First-principles data

Compound & Space group & experiment & Method & Remark & ΔEf [eV atom⁻¹] \\
\hline
Cd2BiSbO6 & R-3, no. 148 & - & r²SCAN & - & -1.38 \\
Hf2TiSe6 & C2/m, no. 12 & - & r²SCAN & doubtful: it includes the strain energy of another functional's geometry & -1.45 \\
Ti3V3C4Si2 & P3m1, no. 156 & - & vdW-DF-cx & doubtful: it includes the strain energy of another functional's geometry & -0.80 \\
PtNiO4 & P2/m, no. 10 & - & HSE06+D3(BJ) & - & -0.47 \\
V6IrAu & Pm-3 & - & MACE-MPA-0 (machine-learned potential) & - & -0.26 \\
Y3ZnHgIn & I4/mmm, no. 139 & - & LDA & doubtful: it includes the strain energy of another functional's geometry & -0.51 \\
ZrMo3N2 & Amm2 & - & r²SCAN & - & -0.56 \\
MgBeGe2As4 & I-4, no. 82 & - & LDA & doubtful: it includes the strain energy of another functional's geometry & -0.16 \\
AgSc2In & Pmmm, no. 47 & - & MS2 & - & -0.44 \\
ZnSiO3 & Ibam, no. 72 & ZnSiO3 (phase not stated): formation enthalpy -1232 kJ/mol (298 K) & r²SCAN & - & -2.44 \\
SnHgS2 & C2, no. 5 & - & PBEsol+SOC & doubtful: it includes the strain energy of another functional's geometry & -0.28 \\
ordered Cd0.25Zn0.75Se0.25S0.5Te0.25 & Cm, no. 8 & - & r²SCAN & - & -0.73 \\
Li3VTe4 & P-43m & - & LDA & - & -0.54 \\
SrScSb & P4/nmm, no. 129 & - & HSE06 & doubtful: it includes the strain energy of another functional's geometry & -0.89 \\
ordered In0.25Ga0.5Al0.25Sb & C2/m, no. 12 & - & optB88-vdW & doubtful: it includes the strain energy of another functional's geometry & 0.06 \\
chalcopyrite CuGaTe2 & - & formation enthalpy -168.2 kJ/mol, or -0.4358 eV/atom & GGA-PBEsol & - & -0.24 \\
LaAsO4 & I41/amd, no. 141 & LaAsO4 (P21/c): formation enthalpy -1556.9 kJ/mol (298 K) & WC & - & -2.28 \\
ordered CaS0.8Se0.2 & I4/mmm, no. 139 & - & r²SCAN & - & -2.42 \\
Zr2Ga & P63/mmc & Zr2Ga (I4/mcm): formation enthalpy -160.2 kJ/mol (powder, high-temperature direct synthesis calorimetry) & GGA-PBEsol & - & -0.49 \\
Ag2PbCdCl6 & R3, no. 146 & - & GGA-PBEsol & - & -0.85 \\
SrRhSn & P4/nmm, no. 129 & - & GGA-PBEsol & - & -0.63 \\
BaAlGaO4 & P1, no. 1 & - & HSE06 & - & -2.73 \\
LiSc2AuO2Te2 & P-4m2, no. 115 & - & LDA & - & -2.01 \\
Ba5CaSr2Ta4O18 & P-6 & - & GGA-PBEsol & - & -3.05 \\